{"compound": "perovskite lutetium chromite", "method": "r2SCAN+U", "formation energy from the elements [eV per atom]": -3.19}
{"compound": "dicalcium silicide", "space_group": "Fm3̄m", "method": "r2SCAN", "formation energy from the elements [eV per atom]": -0.55, "observed": "Ca2Si (Pnma): formation enthalpy = -168 kJ/mol, or -0.5804 eV/atom (powder, 298 K, Knudsen effusion mass spectrometry and microbalance)"}
{"compound": "C₂Lu₂Re", "space_group": "Pnma", "method": "r2SCAN", "formation energy from the elements [eV per atom]": -0.59}
{"compound": "BBe₂C", "space_group": "P3̄m1", "method": "r2SCAN", "formation energy from the elements [eV per atom]": 0.05}
{"compound": "Rb₂Te₅", "space_group": "C2/m", "method": "r2SCAN", "formation energy from the elements [eV per atom]": -0.65}
{"compound": "Hf₂N₂O", "space_group": "Pnma", "method": "r2SCAN+rVV10", "formation energy from the elements [eV per atom]": -2.44}
{"compound": "RbGeCl3", "space_group": "R3c", "method": "r2SCAN", "formation energy from the elements [eV per atom]": -1.49}
{"compound": "antiperovskite CdNNi₃", "method": "r2SCAN+rVV10", "formation energy from the elements [eV per atom]": -0.13}
{"compound": "Ag₂LiO₄V", "space_group": "Pmn2₁", "method": "r2SCAN+rVV10", "formation energy from the elements [eV per atom]": -1.68}
{"compound": "AsCsK₂", "space_group": "Fm3̄m", "method": "r2SCAN+rVV10", "formation energy from the elements [eV per atom]": -0.48}
{"compound": "calcium hydroxide", "space_group": "Pmn2₁", "method": "r2SCAN+rVV10", "formation energy from the elements [eV per atom]": -2.02, "observed": "Ca(OH)2 (portlandite, P-3m1): formation enthalpy = -985.8 kJ/mol (298 K)"}
{"compound": "CdSe₂Sr", "space_group": "Pnma", "system": "ISPIN = 1", "method": "r2SCAN+rVV10", "formation energy from the elements [eV per atom]": -1.50}
{"compound": "Pd3Ga", "space_group": "I4/mmm", "method": "PBE", "formation energy from the elements [eV per atom]": -0.46}
{"compound": "Cs3KCdSe3", "space_group": "P31c", "method": "r2SCAN+rVV10", "formation energy from the elements [eV per atom]": -1.20}
{"compound": "AgScTe₂", "space_group": "R3̄m", "method": "r2SCAN", "formation energy from the elements [eV per atom]": -0.87}
{"compound": "Ca₂Mn₆NdSi₆", "space_group": "I4/mmm", "method": "r2SCAN", "formation energy from the elements [eV per atom]": -0.54}